* Al₂Ta₆O₁₁ (space group No. 164): r2SCAN, at 300 K with vibrations vibrationally corrected r²SCAN volume at 300 K 11.75 Å3/atom
* rock-salt ZnO (space group Fm-3m): r2SCAN, at 300 K with vibrations vibrationally corrected r²SCAN volume at 300 K 9.87 Å3/atom; vs experiment: ZnO (P63mc): volume = 11.90 Å³/atom (293 K, diffraction)